DFT results

DFT (LDA) gives Li4Fe3CoSe8 in R-3m (remark: doubtful: it includes the strain energy of another functional's geometry) an enthalpy of formation of -0.6 eV/atom. DFT (r2SCAN) predicts that TaNbC₂ in P4/mmm (on the lattice of TaNbN2) (remark: doubtful) has a mean density of states in a window of roughly ±0.2 eV centred on EF of 0.313 states/eV per atom. DFT-PBEsol gives InAlSe₃ in R32 a theoretical density of 5.497 g/cc, a nearest-neighbor distance averaged over all atoms of 2.589 Å, a cell parameter a of 6.667 Å, a length of lattice vector c of 17.84 Å and an average distance from the Se site to its first coordination shell of 2.608 Å. GFN1-xTB (tight binding) gives 4H-GeC in P6₃mc (-1% biaxial strain in the (0001) plane) a conduction-band effective mass of 0.36 m_0. PBEsol+D3 predicts that Cd₅S₂Se₂Te in I4̄m2 has an enthalpy of formation of -0.5 eV/atom. SevenNet-0 (machine-learned potential) predicts that Ti5SnC6 in C2/m has a cell volume per atom of 11 Å³/atom. DFT (r2SCAN) predicts that beta-Fe₂PO₅ in I4₁/amd (-0.8% uniaxial strain along [001]) has a mean density of states in a window of roughly ±0.4 eV centred on EF of 0.147 states/eV per atom, a largest on-site spin moment of 3.900 μB, a strain energy per atom of 0.445 meV/atom and a σ (uniaxial, tension positive) of -1.271 GPa. In experiments on unstrained Fe2PO5 (Pnma), the ordered moment is 4.22 μB (for Fe, the larger of two iron sites, at 12.1 K). DFT-PBEsol predicts that In₂AlSb₂As in Imm2 has an enthalpy of formation of -0.1 eV/atom. DFT-PBE gives wurtzite GaP (+1% biaxial strain in the (0001) plane) (remark: doubtful) an ε∞ (isotropic average) of 10.46 and a n_avg (long-wavelength limit, mean over directions) of 3.234. Experimentally, unstrained GaP (cubic, F-43m) has an electronic permittivity of 9.11. Experimentally, unstrained GaP (sphalerite, F-43m) has a refractive index of 3.37. SevenNet-l3i5 (machine-learned potential) predicts that CoNiSi₄ in C2/m (+2% biaxial strain in the (001) plane) has a cell volume per atom of 13 Å³/atom. DFT-PBEsol predicts that SnSi4 in R3m (+1.2% biaxial strain in the (0001) plane) (remark: doubtful: the gap is so narrow that the bands may be crossed or inverted) has a calculated energy gap of 0.1 eV. PET-MAD-S 1.6 (machine-learned potential) gives BaCaF4 in R-3m (-1% biaxial strain in the (0001) plane) a strain energy per atom of 1.190 meV/atom and an average in-plane stress (tensile positive) of -1.147 GPa. PW91 gives NbMoCo₆ in P6̄m2 (at 2.5 GPa) a mean density of states in a window of roughly ±0.2 eV centred on EF of 0.953 states/eV per atom. DFT (r2SCAN) predicts that ScTiN₂ in P4/mmm (at 15 GPa) has a cell volume per atom of 10 Å³/atom. DFT-PBEsol predicts that Ti4CrMoN6 in C2/m (+2.4% uniaxial strain along [100]) has a cell volume per atom of 9 Å³/atom. DFT-PBE predicts that In2Al5As5Sb2 in R3m (-2% biaxial strain in the (0001) plane) has a calculated energy gap of 0.3 eV.